Calculated properties

Compound, Space group, Case, measured, Functional, Remark, Result
PbSnSSe, P2/m, "neutral Se vacancy, 32-atom cell, from the pure elements", -, r2SCAN-L, doubtful: it includes the strain energy of another functional's geometry, ΔEf 1.54 eV
cadmium germanium nitride (CdGeN₂), I-42d, "gallium at the cadmium position (GaCd), substituted fraction x = 1/10", -, LAK, doubtful: it includes the strain energy of another functional's geometry, substitution energy 0.23 eV
Ti3Rh2Pd, P4/mmm, "(110) surface, 8.2 Å film", -, r²SCAN, -, E_vac − EF 4.20 eV
Ge₅Se₃SnTe₃, Cm, "indium at the germanium position (InGe) (site 2 of 5), 20% In doping", -, SCAN+rVV10, -, calculated energy gap between occupied and unoccupied states 0.000 eV
Nb₁₁Ta, P2/m, -, -, r²SCAN, -, a-axis lattice constant 4.666 Å; b-axis length 6.611 Å; length of lattice vector c 7.383 Å; calculated density 9.240 g/cm³; mean nearest-neighbour (NN) spacing 2.852 Å; average nearest-neighbor distance around Ta (CN = 8) 2.867 Å
ordered MoSi₀.₅Ge₁.₅ (010), Cm, 9.8 Å slab, -, DFT-LDA, -, DOS near EF (about ±0.2 eV) 0.561 states/eV per atom
AuCoSn₄, -, "thin (10-10)-oriented layer, ~8 Å thick ({211} of the parent cubic lattice), outermost Sn replaced by In", -, HSE12s, doubtful: a label or description may not fit the structure that was computed, E_vac − EF 4.27 eV
AsBa₂Pt₈, Cm, -, -, r²SCAN, -, a-axis lattice constant 5.604 Å; b-axis length 18.28 Å; length of lattice vector c 4.258 Å
MgZn3Te4, P3m1, "(11-20) surface, 4.3 Å film", "bulk MgZn3Te4 (alloy, F-43m): band gap = 2.4 eV (UV-vis-NIR transmittance)", GGA-PBEsol, -, calculated lowest direct band-gap energy E_dir 2.786 eV
AlGa₂Ru₃, Cmmm, -, -, PET-OMAD-S (machine-learned potential), without LO-TO splitting, maximum zone-center phonon frequency (no LO-TO splitting) 327 cm^-1
Mg4RhGa, I4/mcm, "Pb substituting for Ga, 1 in 4", -, r²SCAN, -, DOS near EF (about ±0.4 eV) 0.351 states/eV per atom
AsN₂SbTi₄, P-6m2, -, -, LAK, -, DOS near EF (about ±0.4 eV) 0.489 states/eV per atom
AlO₆TaTi, P4₂nm, -, -, HSE, -, atomic volume 10.3 A^3/atom
ordered In₀.₅Al₀.₅P₀.₅As₀.₅, R3m, "neutral aluminum-on-arsenic antisite (AlAs) (next to 3 Al and 1 In), 32-atom supercell, referenced to the pure elements", -, PET-OMat-S (machine-learned potential), -, ΔEf 2.95 eV
ordered Y₂AgIn₀.₅Ga₀.₅, R-3m, "neutral gallium-on-yttrium antisite (GaY) (14-fold site), periodic cell with 32 atoms", -, optPBE-vdW, -, DOS near EF (about ±0.4 eV) 0.727 states/eV per atom
ordered In₀.₄Ga₀.₆P₀.₂As₀.₈, Cm, "aluminum at the indium position (AlIn) (next to 3 As and 1 P), substituted fraction x = 1/6", -, WC, doubtful: it includes the strain energy of another functional's geometry, substitution energy -0.65 eV